Task: estimate the r2SCAN result for Nd8Al3N6 [P-3m1].
Answer: modulus of rigidity 70 GPa and Young's modulus E 173 GPa

Task: estimate the r2SCAN+rVV10 result for MgPd3TlSb [P3m1, no. 156].
Answer: modulus of rigidity 23 GPa and Young's modulus E 64 GPa

Q: What does r2SCAN give for L12 ScAl3 [Pm-3m]?
A: The modulus of rigidity is 80 GPa and the Young's modulus E is 186 GPa.
Experimentally, it has a shear modulus of 68 GPa (L1_2, 298 K) and a Young's modulus of 166 GPa (295 K).

Task: estimate the r2SCAN+U result for Cu2Ni2TeO6 [C2/m, no. 12].
Answer: modulus of rigidity 37 GPa and Young's modulus E 101 GPa